Compound & Symmetry & System & measured & Functional & Remark & Result \\
\hline
ordered Zr$_{0.5}$Ti$_{0.5}$Co & Fm$\bar{3}$m & - & - & LDA & - & net magnetization 0.00 μB per atom \\
Br$_{4}$Cl$_{2}$Cs$_{2}$Ru & I4/mmm & - & - & SevenNet-0 (machine-learned potential) & doubtful: it relaxed to a cell whose proportions differ from the given one's by over 8% & lowest optical-branch frequency at the BZ center (negative for an imaginary mode) 17.21 1/cm \\
MoTe$_{8}$VW$_{2}$ & P3m1 & (0001) biaxial strain, ε = +0.75% & - & HSE06 & - & net magnetization 0.08 μB per atom \\
ordered CrSb$_{0.25}$P$_{1.75}$ & P1 & at 10 GPa & - & PBEsol & - & atomic volume 12.5 Å3/atom \\
InIrSr & Pnma & - & - & LDA & doubtful: it includes the strain energy of another functional's geometry & ΔE$_{f}$ -0.39 eV atom⁻¹ \\
PX-phase O$_{3}$PbTi & I4/m & at 5 GPa & - & AK13 & - & theoretical smallest direct gap 2.662 eV \\
PtNi6Cu & P4/mmm & - & - & PBEsol & - & incompressibility 227 GPa \\
La3Li2Sn2 & Immm & -1.2% biaxial strain in the (001) plane & - & r²SCAN & - & longest Sn–X distance (X = first-shell neighbor) 2.717 Å; out-of-plane strain normal to (001) 1.130 % \\
AgAs$_{2}$Ga$_{3}$Te$_{2}$ & P$\bar{4}$m2 & - & - & HSE06 & - & theoretical band-gap energy 0.73 eV \\
MoS$_{3}$SeW & - & isolated sheet, -1% in-plane uniaxial strain perpendicular to the shortest lattice vector & - & r²SCAN & doubtful & hole effective mass m$_{h}$* harmonically averaged over directions 0.489 m_e \\
Al$_{5}$AsGa$_{3}$N$_{7}$ & R3m & - & - & BEEF-vdW & - & density of states within about 0.4 eV of the Fermi energy 0.092 states/eV per atom \\
LiCoC₂O₆ & R-3 & - & - & PBEsol & - & incompressibility 89 GPa \\
BiCa$_{2}$O$_{6}$Sc & Fm$\bar{3}$m & - & - & HSE06 & - & atomic volume 13.5 Å3/atom \\
simple cubic BaBiO$_{3}$ & - & at 2 GPa & - & PBEsol & - & reflectance (589 nm) 5.496 %; refractive index n (λ = 589 nm) 1.597; imaginary part of the refractive index at 589 nm 0.125; refractive index n (λ = 193 nm) 2.362; imaginary part of the refractive index at 193 nm 1.278 \\
Ag$_{2}$Br$_{6}$CsRb & P4/mmm & P4/mmm atomic arrangement with 33% mixed pairs & - & PBEsol & - & mass per unit volume 5.034 g cm⁻³; average distance from each atom to its closest neighbor 2.874 Å \\
IrTi & P4/mmm & uniaxial [110] strain of -1.6% & unstrained IrTi (P4/mmm): volume = 15.21 Å³/atom (diffraction) & SevenNet-0 (machine-learned potential) & - & atomic volume 15.1 Å3/atom \\
C$_{4}$H$_{12}$Si & Pnma & - & - & HSE06+D3(BJ) & - & m$_{e}$* 0.59 m_e \\
zinc-blende Si$_{0.5}$Ge$_{0.5}$ & F$\bar{4}$3m & - & - & PET-OMat-S (machine-learned potential) & - & incompressibility 72 GPa \\
Mn$_{8}$Pt & I4/mmm & - & - & r²SCAN & - & density of states within about 0.2 eV of the Fermi energy 1.187 states/eV per atom \\
AuNCO & R-3 & - & - & rev-vdW-DF2 & - & m$_{e}$* 1.19 m_e \\
Fe3CoNi12 & P4/mmm & - & - & r²SCAN & - & polycrystalline shear wave velocity 3.412 km s⁻¹; Debye temperature from elastic constants 512.6 K \\
AlNb$_{2}$O$_{8}$V & Cm & AFM, alternating (110) planes & - & PBEsol & - & atomic volume 12.1 Å3/atom \\
Ca$_{2}$MgO$_{3}$ & P$\bar{3}$m1 & - & - & WC & - & hole effective mass m$_{h}$* harmonically averaged over directions 0.883 m_e \\
Cd$_{2}$Se$_{3}$TeZn$_{2}$ & C2 & (001) biaxial strain, ε$_{∥}$ = +1%, ε$_{⊥}$ = 0 & - & HSE06 & - & theoretical smallest direct gap 1.625 eV; hole effective mass m$_{h}$* harmonically averaged over directions 0.268 m_e; energy relative to the unstrained structure 1.559 meV per atom; mean in-plane stress σ$_{∥}$ (positive = tensile) 1.134 GPa \\